DFT results

| Compound | Space group | System | lab value | Theory | Remark | Result |
|---|---|---|---|---|---|---|
| CdI2-type iron(II) bromide | - | - | - | LDA (VWN) | - | computed Eg 0.0 eV |
| LaYBr₃Cl₃ | P-6 | +2.25% biaxial (0001) strain at constant perpendicular cell length | - | DFT (PBE) | doubtful | mh* (harmonic average over directions) 1.085 m_0 |
| face-centered cubic barium | - | - | Ba (Im-3m): density = 3.65 g/cm³ (293 K) | DFT (PBE) | - | lattice constant a 6.360 angstrom; mass density 3.546 g cm⁻³; average nearest-neighbour interatomic distance 4.497 angstrom |
| SmS (samarium monosulfide) | Fm-3m | - | volume = 23.15 Å³/atom (diffraction) | PET-OMat-S (machine-learned potential) | - | average volume per atom 23 Å³/atom |
| zinc-blende indium phosphide | F-43m | under uniaxial strain of +1.5% in the [110] direction, other dimensions fixed | unstrained InP (F-43m): band gap = 1.35 eV (300 K) | HSE06@PBE | - | computed smallest valence-to-conduction band gap at the same k-point 1.117 eV |
| WMoIrO₉ | P4mm | - | - | DFT (PBE) | doubtful: it includes the strain energy of another functional's geometry | formation energy -1.5 eV/atom |
| cubic barium chloride | - | - | - | DFT (PBE) | - | computed Eg 5.5 eV |
| TiCr4C5 | R-3m | - | - | PET-OMat-S (machine-learned potential) | - | formation energy -0.1 eV/atom |
| ordered MoSe₀.₅Te₁.₅ | P3m1 | ε_biax = +2.4% in the (0001) plane | - | GLLB-SC | - | computed Eg 0.4 eV |
| GaAl2PAs2 | P3m1 | - | - | HSE06@PBE | - | computed Eg 1.9 eV |
| MnFePtNi | Pmmm | ε_biax = +1.5% in the (010) plane | - | DFT (PBEsol) | not the ground state | computed Eg 0.0 eV |
| Ni₂CoIn₃ | Cmmm | - | - | DFT (r2SCAN) | - | average volume per atom 17 Å³/atom |
| ordered RuCl₀.₅Br₂.₅ | Amm2 | -0.5% strain applied along the [100] axis | - | PBE+D3(BJ) | - | density of electronic states g(E) within roughly 0.2 eV on either side of the Fermi level 0.722 states/eV per atom; energy relative to the unstrained structure 0.093 meV/atom; longitudinal stress in uniaxial tension (+) or compression (−) -0.422 GPa |
| Cu₄PbP₁₀ | R3m | - | - | DFT (PBEsol) | - | mass density 4.695 g cm⁻³; average nearest-neighbour interatomic distance 2.239 angstrom; lattice constant a 7.288 angstrom; lattice constant c 17.79 angstrom; average Pb-site bond length (6 nearest neighbors) 2.908 angstrom |
| NiCu | Cmmm | 12 GPa | - | PET-OMat-S (machine-learned potential) | - | average volume per atom 11 Å³/atom |
| PtFe | Pm-3m | - | PtFe (P4/mmm): net moment = 1.7 μB/atom | r2SCAN+rVV10 | not the ground state | net magnetic moment μ 1.8 μB/atom |
| Mo₃Ru₆Co | P3m1 | ε_biax = -2.25% in the (0001) plane | - | DFT (PBEsol) | - | strain along the (0001) plane normal 1.538 % |
| SiO₂ (silica) | Ima2 | - | SiO2 (P3221): volume = 12.56 Å³/atom (diffraction) | PBE+D3 | doubtful: it relaxed to a cell whose proportions differ from the given one's by over 8% | average volume per atom 17 Å³/atom |
| ordered Ga₀.₅Al₀.₅Sb | F-43m | - | - | DFT (LDA) | - | ΔE relative to the P-4m2 configuration -0.781 meV/atom |
| AuCoSe₂ | R3m | - | - | DFT (PBE) | - | mass density 7.958 g cm⁻³; average nearest-neighbour interatomic distance 2.315 angstrom; lattice constant a 3.942 angstrom; lattice constant c 19.25 angstrom; average Co-site bond length (4 nearest neighbors) 2.291 angstrom |
| MnFe₅Ni₆ | P4/mmm | ε_biax = -2% in the (001) plane | - | MACE-MPA-0 (machine-learned potential) | - | average volume per atom 11 Å³/atom |
| HfTa2NbN4 | Cmmm | - | - | PET-MAD-S 1.6 (machine-learned potential) | - | formation energy -1.3 eV/atom |
| Ta4W4SiCN4 | C222 | - | - | MACE-MPA-0 (machine-learned potential) | without LO-TO splitting | maximum zone-center phonon frequency (no LO-TO splitting) 667 cm⁻¹ |
| TiMo₃Se₃Te₅ | P3m1 | ε_biax = +1.5% in the (0001) plane | - | optB88-vdW | - | density of electronic states g(E) within roughly 0.4 eV on either side of the Fermi level 0.275 states/eV per atom |